Simulation summary

| Formula | Space group | System | Theory | Remark | Result | measured |
|---|---|---|---|---|---|---|
| rock-salt LaO | - | -3% biaxial strain in the (001) plane | r²SCAN | doubtful | resistivity from phonons at 300 K (in the basal plane) 25.57 μΩ cm; resistivity from phonons at 300 K (along c) 29.71 μΩ cm; electron-phonon coupling constant λ 1.063; electrons' mean free path at 300 K 3.416 nm | unstrained LaO (Fm-3m): electron–phonon coupling constant 0.68 (polycrystal, by McMillan's formula, McMillan equation); unstrained LaO (NaCl type, Fm-3m): resistivity 270 μΩ cm (300 K) |
| Nb2BAs | P63/mmc, no. 194 | - | PET-OMAD-S (machine-learned potential) | - | elastic constant C44 166.6 GPa; Poisson's ratio (Hill average) 0.242; longitudinal speed of sound in a polycrystal 6.548 km/s; transverse speed of sound in a polycrystal 3.818 km/s; elastic Debye temperature 515.8 K | - |